Computed values

formula & space group & functional & 4f electron-addition energy relative to the Fermi level [eV] & lanthanide valence in the Hubbard-I approximation \\
\hline
tetragonal SmAgSb$_{2}$ & No. 129 & the Hubbard-I limit (on PBEsol, with multiplets scaled to measurement) & 1.07 & 3 \\
tetragonal Sm$_{2}$SbN & No. 129 & the Hubbard-I limit (on PBEsol, with multiplets scaled to measurement) & 2.13 & 3 \\